chalcopyrite InLiTe2 (space group I-42d)
functional: HISS
calculated band gap: 2.67 eV
observed: band gap = 1.46 eV (chalcopyrite)

Bi3AgS6 (space group P-1), +1.6% axial strain along [010] at fixed cross-section
functional: MN12-SX
calculated band gap: 0.00 eV

Li2SiS3 (space group Cmc21), at p = 4 GPa
functional: evGW0@PBEsol
calculated band gap: 4.92 eV

PtFe (space group Fddd)
functional: LAK
calculated band gap: 0.00 eV
observed: PtFe (P4/mmm): band gap = 0 eV (metallic, no gap)

ZnCd4S4Se (space group R3m), +1.2% equibiaxial strain in (0001)
functional: GGA-PBEsol
calculated band gap: 0.97 eV

Ga2SiSe (space group I-42d)
functional: HSE
calculated band gap: 1.75 eV

ZnVO3 (space group Cmcm)
functional: evGW0@r2SCAN
calculated band gap: 3.23 eV

RbLi2AsBr6 (space group R-3), on the lattice of RbLi2SbBr6
functional: HSE
calculated band gap: 3.87 eV

TaScO4 (space group C2/c)
functional: r²SCAN
calculated band gap: 4.27 eV

chalcopyrite MgSiP2 (space group I-42d), sheared by +0.75% between the [100] and [001] axes
functional: HSE
calculated band gap: 1.99 eV
observed: unstrained MgSiP2 (chalcopyrite, I-42d): band gap = 2.03 eV

Zn2MgO3 (space group I-4m2), -1% equibiaxial strain in (001)
functional: MS1
calculated band gap: 1.72 eV
observed: Zn2MgO3 (alloy, P63mc): band gap = 3.99 eV (film, optical transmission)

TiHf2Se3Te3 (space group P3m1), +3% [11-20] uniaxial strain
functional: HSE06+D3(BJ)
calculated band gap: 0.00 eV

TiZrS6 (space group Pm), sheared by +3.6% between the [010] and [001] axes
functional: DD-RSH-CAM
calculated band gap: 1.64 eV

InSb3STeSe4 (space group Cm)
functional: GW (G₀W₀@HSE06)
calculated band gap: 0.82 eV

CrAl (space group Cmcm)
functional: DFT-LDA
calculated band gap: 0.00 eV

monoclinic wolframite NbScO4, +3% equibiaxial strain in (001)
functional: GGA-PBEsol
calculated band gap: 3.49 eV
observed: unstrained NbScO4 (monoclinic wolframite-type, P2/c): band gap = 4.8 eV (powder, UV-vis diffuse reflectance)